Compound, Symmetry, Case, Method, Remark, Result, measured
Ga3AlSe3S, P3m1, at 4.5 GPa, TPSSh, -, theoretical direct band gap 2.190 eV; median of the optical transition energies 5.878 eV, -
monoclinic Sn3Pb3S2Te4, Pm, under uniaxial strain of +1% in the [100] direction, DFT-HSE06, -, theoretical direct band gap 0.354 eV, -
LiYRhSb, F-43m, -, HISS, -, theoretical direct band gap 1.330 eV; hole effective mass mh* harmonically averaged over directions 0.213 m₀, -
trigonal LaAg3Sb2, P-3m1, -, SCAN0, -, theoretical direct band gap 1.697 eV, -
tetragonal SrPb2SnTe4, P4/mmm, +0.75% shear deformation between [110] and [001], DFT-PBEsol, -, theoretical direct band gap 0.767 eV, -
monoclinic Ge2H6Zn, P21/c, -, HSE06+D3, -, theoretical direct band gap 3.886 eV, -
wurtzite-kesterite Cu2ZnSiS4, -, biaxially strained by -3% in the (001) plane, DFT-HSE06, -, theoretical direct band gap 3.130 eV; energy difference ΔE with respect to the unstrained lattice 15.61 meV atom⁻¹; average of the two in-plane principal stresses (tension taken as positive) -4.189 GPa, "unstrained Cu2ZnSiS4 (wurtz-stannite, Pmn21): smallest direct gap 3.32 eV (300 K)"
orthorhombic CaB4O7, Cmcm, "+3.6% biaxial strain parallel to (001), zero out-of-plane strain", DFT-HSE06, -, theoretical direct band gap 8.369 eV, -
tetragonal CaBiSe2F, P4/nmm, -, DFT-HSE06, -, theoretical direct band gap 0.949 eV; median of the optical transition energies 2.503 eV, -
monoclinic In3GaAl2As6, Cm, "+2.4% biaxial strain parallel to (001), zero out-of-plane strain", DFT-r2SCAN, -, theoretical direct band gap 0.565 eV, -
trigonal InAl5N6, P3m1, biaxially strained by -3% in the (0001) plane, HSE06@PBE, -, theoretical direct band gap 2.311 eV, -
beta-quartz SiO2, -, under uniaxial strain of +2.4% in the [0001] direction, GW (G0W0 from PBE), -, theoretical direct band gap 8.816 eV, "unstrained SiO2 (P42/mnm): optical gap 8.75 eV (single crystal, 290 K, optical absorption threshold)"
monoclinic ordered Ag2GeS2Te0.5Se0.5, Cm, biaxially strained by +1% in the (001) plane, DFT-HSE06, -, theoretical direct band gap 1.430 eV, -
trigonal Ca2Al2Te5, P-3m1, biaxially strained by -1.6% in the (0001) plane, DFT (LDA), -, theoretical direct band gap 0.289 eV, -
Sr3Ge2O7, I4/mmm, -, DFT-HSE06, -, theoretical direct band gap 3.996 eV, -
cubic SiC2N4, Pn-3m, "+3.6% biaxial strain parallel to (111), zero out-of-plane strain", DD-PBE0, "doubtful: the step to a band edge, which was taken from another method's bands, may not hold here", theoretical direct band gap 7.255 eV, -